First-principles data

| compound | symmetry | system | functional | calculated Eg^dir [eV] | expt. |
|---|---|---|---|---|---|
| rock-salt MgSe | Fm-3m | +3.6% shear strain between [110] and [001] | mBJ | 3.612 | unstrained MgSe (zinc blende, F-43m): band gap 4.05 eV (300 K) |
| HgBe₂S₃ | P3m1, no. 156 | - | WC | 1.050 | - |
| zinc silicon nitride (ZnSiN₂) | R-3m, no. 166 | +0.8% biaxial strain in the (0001) plane | mBJ | 3.963 | - |
| antifluorite potassium telluride | - | at 4.5 GPa | DFT-LDA | 2.821 | - |
| α-cristobalite germanium oxide | P4₁2₁2, no. 92 | - | GLLB-SC | 6.327 | GeO2 (rutile, P42/mnm): band gap 4.68 eV |
| B3 beryllium telluride | - | +1.6% biaxial strain in the (001) plane, other dimensions held | GW (G0W0@PBE) | 4.603 | unstrained BeTe (F-43m): smallest direct gap 4.2 eV |
| RbO₃Cl | R3m, no. 160 | on the lattice of RbO3Br | GGA-PBEsol | 5.195 | - |
| HfPdSi | F-43m | - | HSE03 | 1.852 | - |
| lithium zirconium nitride (Li₂ZrN₂) | P-3m1, no. 164 | +2% uniaxial strain along [11-20] | HSE06@PBE | 3.744 | - |
| barium zinc tungstate (Ba₂ZnWO₆) | Fm-3m, no. 225 | at 4 GPa | WC | 3.167 | - |
| InGa₂AlAs₄ | P-4m2, no. 115 | - | GW (G0W0@PBE) | 1.100 | - |
| ScInN₂ | P3m1, no. 156 | - | HSE | 2.521 | - |
| rocksalt lithium hydride | - | at 20 GPa | GW (G0W0@LDA) | 4.165 | - |
| sulvanite copper niobium selenide | - | - | GGA-PBE | 1.795 | smallest direct gap 2.45 eV (powder, optical absorption) |
| stishovite (SiO2) | P42/mnm | +2% uniaxial strain along [100] | PBE+D3 | 5.397 | unstrained SiO2 (P42/mnm): optical gap 8.75 eV (single crystal, 290 K, optical absorption threshold) |
| KO3Br | R3m | - | DFT-LDA | 2.902 | - |
| GaAl₂N₃ | I4/mmm, no. 139 | +1% uniaxial strain along [100] | HSE06@PBE | 4.615 | GaAl2N3 (alloy, P63mc): band gap 4.87 eV (film, optical transmittance and reflectance) |
| cubic boron arsenide | F-43m, no. 216 | - | GGA-PBE | 3.246 | smallest direct gap 4.12 eV (zinc blende, 300 K, spectroscopic ellipsometry) |
| zincblende cadmium(II) sulfide | - | - | PBE+U | 1.138 | band gap 2.42 eV (sphalerite, 298 K) |
| ilmenite-type MgGeO3 | R-3 | at 12 GPa | HSE06@PBE | 6.418 | MgGeO3 (Pbca) at ambient pressure: optical gap 5.68 eV (polycrystal, 295 K, diffuse reflectance) |
| magnesia (MgO) | - | +1.12% shear strain between [001] and [110] | GGA-PBEsol | 4.591 | unstrained MgO (Fm-3m): band gap 7.77 eV (reflectance) |
| gallium(III) nitride (GaN) | - | at 12 GPa | GGA-PBEsol | 2.258 | GaN (wurtzite, P63mc) at ambient pressure: band gap 3.5 eV |
| In3P2As | I-4m2 | - | GGA-PBEsol | 0.213 | - |
| aluminum arsenide (AlAs) | - | - | PBEsol+D3(BJ) | 2.208 | smallest direct gap 3.02 eV (300 K) |